| Compound | Space group | Method | Remark | Result | experiment |
|---|---|---|---|---|---|
| RbAt | Fm-3m | r2SCAN+rVV10 | - | net moment 0.00 μB per atom | - |
| YMgSnH | P-6m2, #187 | DFT-r2SCAN | - | density 5.02 g/cm³; energy above competing phases 133 meV/atom; cohesive energy 3.34 eV/atom | - |
| ZrTiSe$_4$ | P2/c, #13 | DFT-HSE06 | - | computed least direct gap 0.45 eV | - |
| BiSb (bismuth antimonide) | R3m, #160 | r2SCAN+D4 | - | volume 33.4 Å³ per atom | - |
| 2H-LiTaSe2 | P63/mmc | DFT-r2SCAN | - | density 7.97 g/cm³; energy above competing phases -7 meV/atom; cohesive energy 4.80 eV/atom | - |
| Ca$_2$BrCl$_3$ | P2$_1$, #4 | r2SCAN+rVV10 | - | net moment 0.00 μB per atom | - |
| cuprostibite (dicopper antimonide) | - | phonons alone in r2SCAN, at 300 K | - | mean free path of electrons at 300 K in r2SCAN 12.8 nm | - |
| PbBiInS$_3$ | P3m1, #156 | r2SCAN+rVV10 | - | volume 25.9 Å³ per atom | - |
| Mo$_2$B$_7$ | P-3m1, #164 | DFT-r2SCAN | - | density 5.85 g/cm³; energy above competing phases 22 meV/atom; cohesive energy 6.34 eV/atom; states at Fermi level 0.10 per eV per atom | - |
| rock-salt lutetium monobismuthide | - | anisotropic Eliashberg theory in PBEsol | - | superconducting temperature by anisotropic Eliashberg theory 0.0 K | - |
| PbTe (lead monotelluride) | P6$_3$/mmc, #194 | r2SCAN+rVV10 | - | density 8.04 g/cm³; energy above competing phases 21 meV/atom; cohesive energy 3.25 eV/atom | PbTe (Fm-3m): cohesive energy = 465 kJ/mol (heats of formation); PbTe (rock salt, Fm-3m): density = 8.164 g/cm³ |
| AcNi$_2$ | Fd-3m, #227 | DFT-r2SCAN | - | density 10.71 g/cm³; energy above competing phases 140 meV/atom; cohesive energy 4.35 eV/atom; states at Fermi level 0.39 per eV per atom | - |
| rutile magnesium difluoride | - | r2SCAN+rVV10 | without LO-TO splitting | top optical phonon 524 cm⁻¹ | highest zone-centre phonon = 515 cm⁻¹ (polarized Raman scattering at room temperature) |
| Tc6CoGe | Pmm2 | DFT-r2SCAN | - | density 10.92 g/cm³; energy above competing phases 50 meV/atom; cohesive energy 5.78 eV/atom; states at Fermi level 0.66 per eV per atom | - |
| NaOsAlH6 | R3 | DFT-r2SCAN | - | volume 7.9 Å³ per atom | - |
| YRh$_2$Zn$_3$ | Pma2, #28 | DFT-PBEsol | - | net moment 0.00 μB per atom | - |